First-principles data

formula	symmetry	case	experimental value	method	remark	result
Mg$_{4}$LaSi$_{3}$	No. 123	-	-	mBEEF	-	DOS within ~0.2 eV of E$_{F}$ 0.289 states/eV per atom
NbMoSe$_{3}$Te	No. 156	-3% biaxial strain parallel to (0001), zero out-of-plane strain	-	r2SCAN+D3(BJ)	without LO-TO splitting	highest-frequency Γ mode without LO–TO splitting 322 cm-1
HfPtSe$_{3}$Te	No. 156	-	-	vdW-DF2	-	heat of formation -0.82 eV atom⁻¹
barium silicide (BaSi$_{2}$)	No. 212	biaxial ε$_{∥}$ = +2%, (111) plane	BaSi2 (orthorhombic, Pnma): highest zone-centre phonon = 486 cm⁻¹ (film, Raman microscopy)	SG4	without LO-TO splitting	highest-frequency Γ mode without LO–TO splitting 368 cm-1
Sr2SnO4	Cmce	-2% biaxial strain in the (100) plane	unstrained Sr2SnO4 (Cmce): optical gap = 4.6 eV (roughly, at an unstated temperature, by optical absorption)	DD-RSH-CAM	-	computed energy gap 6.52 eV
ZnRhF$_{6}$	No. 148	-	-	DFT-HSE06	-	computed energy gap 2.17 eV
TeSe$_{2}$	No. 166	+1.5% [1-100] uniaxial strain	-	r2SCAN+D3(BJ)	-	softest optical mode frequency at q = 0 (negative if unstable) 69.95 cm-1
RbTlCuAuI$_{4}$	No. 5	+0.5% [100] uniaxial strain	-	DFT-HSE06	-	atomic volume 42.7 Å³ per atom
In2GaN2As	P3m1	+3% shear strain between [1-100] and [11-20]	-	DFT-PBEsol	-	softest optical mode frequency at q = 0 (negative if unstable) 55.18 cm-1
HfNb$_{2}$Se$_{6}$	No. 162	-	-	HSE06+D3(BJ)	-	K$_{0}$ 53 GPa
In$_{3}$AlAs$_{3}$Sb	No. 6	-	-	B1WC	-	computed energy gap 0.28 eV
SrZn$_{2}$GaGe	No. 107	-	-	DFT-r2SCAN	-	phonon contribution to the basal-plane electrical resistivity at room temperature 13.43 μΩ·cm; phonon-limited resistivity along the c axis at room temperature 29.23 μΩ·cm; λ 0.356; electronic mean free path ℓ at room temperature 12.53 nm
NbPt	No. 10	-	NbPt (phase not stated): band gap = 0 eV (a metal, no gap)	HISS	-	computed energy gap 0.00 eV
Pb$_{2}$MgSnTe$_{4}$	No. 10	-	-	DFT-r2SCAN	-	ρ$_{calc}$ 6.897 g/cm3; mean nearest-neighbor separation 3.115 Å; a-axis lattice constant 7.758 Å; b-axis lattice constant 4.491 Å; c lattice constant 7.817 Å; β (conventional cell) 109.3 °
Nb2Ge	P4/nmm	-	-	DFT-PBEsol	doubtful: the cell is unstable against strain in DFT	C11 199.9 GPa; C12 239.7 GPa; C13 105.7 GPa; C33 370.7 GPa; C44 64.34 GPa
Mg$_{2}$Zn$_{2}$Se$_{3}$Te	No. 8	-	-	DFT-r2SCAN	-	electron effective mass 0.17 m₀